{"compound": "chalcopyrite copper gallium sulfide", "experiment": "size of the birefringence 0.0057 (ne < no), refractive index 2.67 (chalcopyrite)", "method": "r²SCAN, of the electrons alone, at long wavelengths", "birefringence δ": 0.009, "optical index n": 2.720}
{"compound": "In₅TlS₆", "space_group": "P2₁/m", "method": "r²SCAN, of the electrons alone, at long wavelengths", "birefringence δ": 0.104, "optical index n": 2.760}
{"compound": "Au₃RbTe₂", "space_group": "P3̄m1", "method": "r²SCAN, of the electrons alone", "birefringence δ": 0.155, "optical index n": 2.655}
{"compound": "LiScC₂N₄", "space_group": "P2/m", "method": "r²SCAN, of the electrons alone", "birefringence δ": 0.824, "optical index n": 2.105}
{"compound": "NaBrO₂ (sodium bromite)", "space_group": "C2/c", "method": "r²SCAN, of the electrons alone, at long wavelengths", "birefringence δ": 0.339}
{"compound": "defect chalcopyrite cadmium gallium telluride", "space_group": "I4̄", "experiment": "refractive index 3 (spectroscopic ellipsometry)", "method": "r²SCAN, of the electrons alone, at long wavelengths", "birefringence δ": 0.029, "optical index n": 2.951}
{"compound": "CsCu2ICl2", "space_group": "P21/m", "method": "r²SCAN, of the electrons alone, at long wavelengths", "birefringence δ": 0.093, "optical index n": 1.902}
{"compound": "Mo₂BiNaO₈", "space_group": "I4̄", "experiment": "Mo2BiNaO8 (scheelite type, I41/a): refractive index 2.326 (single crystal, at 589.2 nm, in the basal plane)", "method": "r²SCAN, of the electrons alone, at long wavelengths", "birefringence δ": 0.082, "optical index n": 2.200}
{"compound": "Cd₂LiBrCl₄", "space_group": "Cm", "method": "r²SCAN, of the electrons alone, at long wavelengths", "birefringence δ": 0.095, "optical index n": 1.819}
{"compound": "Bi₃SbTe₂Se₄", "space_group": "R3m", "method": "r²SCAN, of the electrons alone, at long wavelengths", "birefringence δ": 1.118, "optical index n": 4.538}
{"compound": "BiTeCl (bismuth tellurochloride)", "space_group": "P6₃mc", "method": "r²SCAN, of the electrons alone, at long wavelengths", "birefringence δ": 0.811, "optical index n": 2.882}
{"compound": "Zr₂Te₄O₁₁Br₂", "space_group": "P1̄", "method": "r²SCAN, of the electrons alone, at long wavelengths", "birefringence δ": 0.240, "optical index n": 2.154}
{"compound": "SnP₂S₆", "space_group": "Fdd2", "method": "r²SCAN, of the electrons alone, at long wavelengths", "birefringence δ": 0.404, "optical index n": 2.208}
{"compound": "hexagonal lithium strontium phosphate", "method": "r²SCAN, of the electrons alone, at long wavelengths", "birefringence δ": 0.013, "optical index n": 1.614}
{"compound": "NbCuCs₂Te₄", "space_group": "Fddd", "method": "r²SCAN, of the electrons alone, at long wavelengths", "birefringence δ": 0.436, "optical index n": 2.388}
{"compound": "VO2F", "space_group": "Pnma", "method": "r²SCAN, of the electrons alone, at long wavelengths", "birefringence δ": 0.422, "optical index n": 2.025}